NiS2 (P-3m1) | r2SCAN+rVV10 | calculated band gap 0.00 eV; vs measured: NiS2 (Pa-3): band gap = 0.27 eV
B4 Nb1 Y1(211) surface (Pbam) | r2SCAN meta-GGA | surface energy 2.19 J/m2
Al2 Ni1 Sc1 (Cmcm) | r2SCAN meta-GGA | density 4.15 g/cm³ | energy above competing phases -51 meV/atom | cohesive energy 4.65 eV/atom | states at Fermi level 0.40 per eV per atom
In3MoF6 (Fm-3m), wavelength: 193 | HSE06 hybrid DFT | refractive index at 193 nm on HSE06's bands 1.57 | birefringence at 193 nm on HSE06's bands 0.031
Cu1 O1 Tl1 (P21/c) | r2SCAN+U | bulk modulus 26 GPa
rubidium superoxide (Immm) | HSE06+D3 | volume 19.4 Å³/atom; vs measured: RbO2 (I4/mmm): volume = 21.23 Å³/atom (diffraction)
Co1 Na9 O18 Si6 (R-3) | the Bethe-Salpeter equation (on r2SCAN's bands) | binding energy of the lowest singlet exciton by the Bethe-Salpeter equation 3.922 eV | separation of the lowest singlet from the first that isn't dark 3120 meV | height of the lowest singlet exciton above the lowest triplet 773.3 meV
Dy2Sn2O7 (Fd-3m) | HSE06 with spin-orbit coupling where it matters, averaged at 300 K (remark: without spin-orbit coupling) | mean hole mass in HSE06 1.79 mₑ
Cd1 In2 P4 Pb1 (I-4) | r2SCAN+rVV10 | volume 26.1 Å³/atom
Cu1 Li2 (Fmmm) | r2SCAN meta-GGA | shear modulus 13 GPa | Young's modulus 33 GPa
Cu3 K1 S2(0001) surface (R-3m) | r2SCAN+rVV10 | ionization energy 2.51 eV
Be1 F4 V1 (Cmcm) | HSE06 hybrid DFT | calculated least direct gap 4.68 eV
YBeAlO4 (Pnma), temperature: 300 | Boltzmann equation in PET-MAD, on a structure that the potential relaxed and DFT didn't | mean lattice thermal conductivity at 300 K by the Boltzmann equation in a learned potential 8.54 W/(m K) | lattice thermal conductivity in its best direction at 300 K by the Boltzmann equation in a learned potential 9.19 W/(m K) | lattice thermal conductivity in its worst direction at 300 K by the Boltzmann equation in a learned potential 7.75 W/(m K) | ratio of the best direction's lattice thermal conductivity to the worst's at 300 K by the Boltzmann equation in a learned potential 1.19 | mean lattice thermal conductivity with one isotope of each element at 300 K by the Boltzmann equation in a learned potential 8.54 W/(m K) | mean width of the phonons, as a share of their frequency, at 300 K by the Boltzmann equation in a learned potential 2.12 %
As2 Cs1 Zn2 (I4/mmm) | r2SCAN meta-GGA | energy of formation -0.44 eV/atom
N5 Nb1 Ti4(31-2) surface (C2/m) | r2SCAN meta-GGA | surface energy 1.41 J/m2
Cd1 In2 P4 Si1 (I-42m) | r2SCAN meta-GGA | electronic permittivity by r2SCAN 9.61